Ta3SnS6 (space group P63/mcm, hexagonal) ((0001) in-plane biaxial strain of -3%) was studied in revPBE, where its density of states within about 0.4 eV of the Fermi energy equals 0.278 states/eV per atom.
Within DFT (PBEsol), ZrVMn (space group Imma, orthorhombic) is found to have a density of states within about 0.2 eV of the Fermi energy of 0.828 states/eV per atom.
cubic perovskite YAlO3 (space group Pm-3m) was studied in AM05, where its calculated band gap equals 2.82 eV.
Within optB88-vdW, GeSi2C2 (space group R3m, rhombohedral) is found to have a calculated band gap of 0.00 eV.
MnAg2Sn (space group Fm-3m) (on the lattice of MnRh2Sn) was studied in revPBE+SOC, where its total magnetic moment per atom equals 0.97 μB per atom.
Within r²SCAN+rVV10, ordered AlTe0.25Se0.25S0.5 (space group P3m1, trigonal) (remark: doubtful: it includes the strain energy of another functional's geometry) is found to have an E_form of -0.78 eV/atom.
WO2 (space group P21/c, monoclinic) was studied in DFT (PBE), where its V/N equals 10.3 Å³/atom. When it is measured, the volume is 11.09 Å³/atom (diffraction).
Within DFT-LDA, a two-dimensional structure of ordered Hf0.5Zr0.5S2 is found to have an EA of 5.49 eV.
ordered Sn0.1Ge0.8Si0.1 (space group Cm, monoclinic) was studied in GFN1-xTB (tight binding), where its V/N equals 24.7 Å³/atom.
Hf3SnO8 (space group Amm2, orthorhombic) was studied in PET-OMAD-S (machine-learned potential), where its V/N equals 11.1 Å³/atom.
Au was studied in DFT (PBE), where its bulk modulus B equals 130 GPa. As measured, it has a bulk modulus of 173 GPa.
Within r²SCAN0, chalcopyrite CuGaS2 (space group I-42d, tetragonal) is found to have a calculated band gap of 2.80 eV. In experiments on it, the band gap is 2.33 eV.